DFT results

GGA-PBEsol predicts that the (010) orthorhombic ReW3 surface (space group No. 71) (4.4 Å thick film) has a work function of 4.69 eV.

GGA-PBE gives the (11-20) rhombohedral AuGaLi4Mg2 surface (space group No. 160) (9.2 Å thick film) a mean distance to the nearest neighbour of 2.743 Å, a distance between the film's outermost nuclei of 7.704 Å and a shortest distance between two atoms of 2.679 Å.

GGA-PBEsol predicts that a two-dimensional (2D) nanosheet of MoS2Te2W has a work function of 4.85 eV.

GGA-PBEsol gives the point defect v_C (q = 0) in rhombohedral CSi (space group No. 160) (biaxial ε_∥ = +2% on (111), 54 atoms/cell) (remark: doubtful) a net spin moment of the cell of 0.218 μB and a largest spin moment on one atom of 0.018 μB.

LDA gives trigonal Co2Rh (space group No. 164) a density of states within about 0.2 eV of the Fermi level of 1.450 states/eV per atom, a mean Fermi velocity of 2.873 10⁵ m/s, a spin polarisation near the Fermi level of -23.69 % and a largest spin moment on one atom of 1.745 μB.

LDA gives the (0001) surface of SnO2 (space group P3121) (8.3 Å film) an ionization energy of 7.69 eV. Experimentally, SnO2 (P42/mnm) has an ionisation energy of 7.9 eV (valence band maximum relative to vacuum).

revTPSS gives the point defect Sn_Nb (next to 3 C and 3 N) in trigonal CN2Nb2Ta (space group No. 156) (1/8 substitution) (remark: doubtful: it includes the strain energy of another functional's geometry) a substitution energy of 4.71 eV.

HSE06@PBE gives a two-dimensional (2D) nanosheet of orthorhombic OSn (space group No. 31) (layer count 3) a calculated band gap of 2.47 eV. Experimentally, OSn (P4/nmm) has an optical gap of 4.2 eV (nanostructure, 1 layer, electron energy-loss onset).

PBE+D3(BJ) gives MoReS4 (space group Cm) a volume of 17.0 Å³ per atom.

PBE+D3 predicts that the (110) facet of halite (ClNa) (5.9 Å thick film) has an electron affinity of 2.04 eV. In the lab, ClNa (Fm-3m) shows an electron affinity of 0.5 eV.

GGA-PBEsol gives the point defect v_Al (q = 0) (next to 4 As) in tetragonal Al5As4P (space group No. 82) (30-atom supercell, referenced to the pure elements) a formation energy of 4.22 eV.

r²SCAN predicts that vanadium incorporated on the W sublattice (site 2 of 2) in trigonal C2SiW (space group No. 156) (1/8 substitution) has a lattice constant a of 3.101 Å, a lattice constant c of 10.99 Å, a mean distance from the doped site to its 4 nearest neighbours of 1.961 Å and a change in volume per atom of -0.634 %.

r²SCAN gives the (010) orthorhombic FeSb2 surface (space group No. 58) (6.4 Å thick film) (remark: doubtful) a density of states within about 0.2 eV of the Fermi level of 0.283 states/eV per atom.

HSE06@PBE predicts that the (110) surface of zinc-blende GaP (space group F-43m) (11.5 Å film) has an ionization energy of 5.75 eV. When the (110) surface of GaP (F-43m) is measured, the ionisation energy is 5.95 eV ((110) face).

PW91 predicts that a sheet of MoSeS (space group P-3m1) (2 layers) has an ionization energy of 5.72 eV.

GGA-PBEsol gives the point defect Cl_C (site 2 of 3) in rhombohedral C5NbTa4 (space group No. 166) (1/20 substitution) a substitution energy of 3.08 eV.